DFT results

Se2 Si1 Sr4 (Pnma) by DFT (r2SCAN) => net moment 0.00 μB/atom
BiTiO3 (P41212) by r2SCAN+U+rVV10 => density 7.50 g/cm³, energy above competing phases 72 meV/atom, states at Fermi level 0.07 per eV per atom
F6 Hg2 Mn1 (C2/m) by r2SCAN+U+rVV10 => largest atomic moment 3.84 μB, magnetisation 0.39 T, size of the spin polarisation at Fermi level 57 %
Cr1 Cs1 Fe1 Li1 O9 V2 (P2$_1$/m) by DFT (r2SCAN) => bulk modulus 59 GPa
Ag1 F1 K1 N1 O3 (Imm2) by DFT (r2SCAN) => energy of formation -1.06 eV/atom
Sc2 Te3 (P2$_1$/m) by r2SCAN+rVV10 => volume 30.0 Å³/atom; vs observed: Sc2 Te3 (Fddd): volume 29.41 Å³/atom (298 K, diffraction)
B2 TiZn by DFT-PBEsol => density 6.32 g/cm³, energy above competing phases -8 meV/atom, states at Fermi level 0.22 per eV per atom
Au2 Ru1 Te3 (P6$_3$/mmc) by r2SCAN+rVV10 => density 9.13 g/cm³, energy above competing phases 372 meV/atom, cohesive energy 3.50 eV/atom, states at Fermi level 0.72 per eV per atom
Al1 Fe2 Ir1 O6 (Pnnm) by hybrid DFT (HSE06) => calculated band gap 1.66 eV
alpha-As$_2$Te$_3$ (C2/m) by derived from diffusion Monte Carlo on cohesion (with LDA's fixed nodes) and from the RPA on formation and cohesion (on r2SCAN's orbitals) => shortfall of the RPA's cohesive energy 0.13 eV per atom
Nb3Ge5 (I4/mcm) by DFT (r2SCAN) => volume 17.2 Å³/atom
Mn5 O12 Si1 (Cmmm) by r2SCAN+U => energy of formation -2.01 eV/atom
Ni1 Sb1 Y1 (F$\bar{4}$3m) by DFT (r2SCAN) => bulk modulus 98 GPa
Cu2 F4 N2 Ni1 (P2/m) by hybrid DFT (HSE06) => calculated band gap 3.32 eV
B4 Cl1 I1 O8 Pr2 (0 0 1) surface (P1) by r2SCAN+rVV10 => surface energy 0.13 J/m2
Cu8 Ti5 Zn3 (Pm$\bar{3}$m) by DFT (r2SCAN) => volume 13.5 Å³/atom
Au2 Co2 Se5 (P2$_1$/m) by r2SCAN+rVV10 => volume 20.0 Å³/atom
La1 O12 Ti6 (C2/m) by hybrid DFT (HSE06) => energy of formation -3.19 eV/atom
Be4 N4 Si1 (0 1 1) surface (Pmma) by DFT (r2SCAN) => surface energy 2.17 J/m2
Mn1 Mo2 W2 (C2/m) by DFT (r2SCAN) => energy of formation 0.08 eV/atom
Ga1 Sb3 Sr3 (P2$_1$/c), no spin by DFT (r2SCAN) => energy of formation -1.07 eV/atom
Co4 Fe3 Zn1 (P4/mbm) by DFT (r2SCAN) => density 8.48 g/cm³, energy above competing phases 24 meV/atom, cohesive energy 4.45 eV/atom, states at Fermi level 0.24 per eV per atom
Ir1 Os1 Ti3 (I4mm) by DFT (r2SCAN) => energy of formation -0.77 eV/atom
Bi2 O5 Sn2 (P$\bar{4}$m2) by r2SCAN+rVV10 => density 7.90 g/cm³, energy above competing phases 296 meV/atom, cohesive energy 4.19 eV/atom, states at Fermi level 0.03 per eV per atom
La1 N4 Sc1 Sr3 (P2$_1$/c) by r2SCAN+rVV10 => density 4.88 g/cm³, energy above competing phases 23 meV/atom, cohesive energy 4.96 eV/atom
Co3 Cu5 (R$\bar{3}$m), double counting: fixed, bands: r2scan, kelvin: 600 by r2SCAN+DMFT at 600 K with a fixed double counting => magnetic ions' share of the states at the poorer edge of the gap by DMFT, taken as 0 if there is no gap or a wide band sets it 0.00 %
Cr2 Mg1 Te5 Zr1 (P3m1) by r2SCAN+rVV10 => density 5.97 g/cm³, energy above competing phases 35 meV/atom, cohesive energy 3.81 eV/atom
C1 N8 Zr7 (C2/m) by DFT (r2SCAN) => energy of formation -1.69 eV/atom
L10 FeNi (1 0 1) surface by DFT (r2SCAN) => work function 4.90 eV
Ga1 La1 O6 Y2 (Pna2$_1$) by DFT (r2SCAN) => density 5.52 g/cm³, energy above competing phases 26 meV/atom, cohesive energy 6.61 eV/atom
Cr1 F6 Sr2 (P4/mbm) by r2SCAN+U => energy of formation -3.60 eV/atom
As1 Cu1 Fe1 O5 (Pnma) by a test of r2SCAN+U's magnetic order (no splitting calculated) (remark: not an altermagnet) => mean altermagnetic splitting in HSE06 0.000 eV